First-principles data

Calculations on SnGe2S3Se3 [P31m] with PET-MAD-S 1.6+D3(BJ) (machine-learned potential) yield a volume of 22 Å³ per atom. Calculations on Sc3AlInN5 [Imm2] with PET-OMat-S (machine-learned potential) yield a volume of 11 Å³ per atom. Calculations on Sn2Ge4SeSTe4 [Pm] with PET-MAD-S 1.6 (machine-learned potential) yield a volume of 28 Å³ per atom. With MACE-MPA-0 (machine-learned potential), we obtain for rock salt InN a volume of 13 Å³ per atom. As measured, InN (P63mc) has a volume of 15.39 Å³/atom (diffraction). Calculations on Bi2SnGeO7 [Imma] with DFT-PBE yield a volume of 13 Å³ per atom. Calculations on PbCdHgSn2S5 [I4mm] with r2SCAN+rVV10 (remark: doubtful: the cells may differ in a second way, such as a distortion that only some of them made, so their differences needn't come from the stated change) yield a volume of 23 Å³ per atom. Calculations on InAl4P5 [Cm] with GFN1-xTB (tight binding) yield a volume of 23 Å³ per atom. With DFT-PBEsol, we obtain for Y2Al2GeSi [Amm2] a volume of 19 Å³ per atom. Calculations on the zinc cadmium sulfide Zn2CdS3 [Cmc2_1] with PET-OMat-S+D3(BJ) (machine-learned potential) yield a volume of 21 Å³ per atom. With SevenNet-0 (machine-learned potential), we obtain for the zinc cadmium tin oxide ZnCdSn2O6 [R3] a volume of 13 Å³ per atom. Calculations on HfZrSeS5 [Pm] with SevenNet-l3i5+D3(BJ) (machine-learned potential) yield a volume of 21 Å³ per atom. Calculations on the platinum nickel germanide PtNiGe2 [P2_1/m] with DFT-PBEsol yield a volume of 15 Å³ per atom. Calculations on zinc blende GaP with MACE-MPA-0 (machine-learned potential) yield a volume of 21 Å³ per atom. In experiments on it, the volume is 20.24 Å³/atom (diffraction). Calculations on the rubidium zirconium fluoride Rb2ZrF6 [P-3m1] with DFT-PBEsol yield a volume of 17 Å³ per atom. In experiments on it, the volume is 17.60 Å³/atom (diffraction). With PBE+D3(BJ), we obtain for Mo2S3Se [C2/m] a volume of 18 Å³ per atom. Calculations on In2Ga4P2Sb3As [P1] with DFT-PBEsol yield a volume of 26 Å³ per atom. With DFT-PBE, we obtain for Ir2Pd2GeSi [P3m1] a volume of 15 Å³ per atom. Calculations on InGaS2 [P-3m1] with PET-OMAD-S+D3(BJ) (machine-learned potential) yield a volume of 22 Å³ per atom. Calculations on MnVSi2 [P21] with PET-OMat-S (machine-learned potential) yield a volume of 12 Å³ per atom. Calculations on HfZr3 intermetallic [Imm2] with PET-OMAD-S (machine-learned potential) yield a volume of 22 Å³ per atom. Calculations on the cesium aluminum sulfide CsAlS2 [Fd-3m] with MACE-MPA-0 (machine-learned potential) yield a volume of 34 Å³ per atom. Calculations on Hf3ZrSi4S4 [I4mm] with PET-MAD-S 1.6+D3(BJ) (machine-learned potential) yield a volume of 16 Å³ per atom. Calculations on the indium gallium arsenide In2GaAs3 [Cm] with PET-MAD-S 1.6+D3(BJ) (machine-learned potential) yield a volume of 26 Å³ per atom. With DFT-PBE, we obtain for scheelite LaNbO4 a volume of 14 Å³ per atom. Measurements on LaNbO4 (C2/c) find a volume of 13.85 Å³/atom (diffraction). With PET-OMat-S (machine-learned potential), we obtain for monoclinic LaTaO4 a volume of 14 Å³ per atom. Experiment gives LaTaO4 (P21/c) a volume of 13.59 Å³/atom (diffraction). With SevenNet-l3i5 (machine-learned potential), we obtain for Mg5Al2Zn [Amm2] a volume of 20 Å³ per atom. Calculations on MgZnS2 [P-4m2] with DFT-r2SCAN yield a volume of 21 Å³ per atom. Calculations on La2Pd2Pt2Ga3Al3 [P-3m1] with DFT-PBEsol yield a volume of 18 Å³ per atom. Calculations on β-PdCu with DFT (LDA) yield a volume of 13 Å³ per atom. Experimentally, it has a volume of 13.34 Å³/atom (diffraction). With DFT-PBE, we obtain for InGaAl2O6 [Cm] a volume of 11 Å³ per atom. With DFT-r2SCAN, we obtain for BSb [F-43m] a volume of 18 Å³ per atom. Calculations on NaCl-type SnSe with MACE-MPA-0 (machine-learned potential) yield a volume of 28 Å³ per atom. As measured, SnSe (Fm-3m) has a volume of 27.27 Å³/atom (diffraction).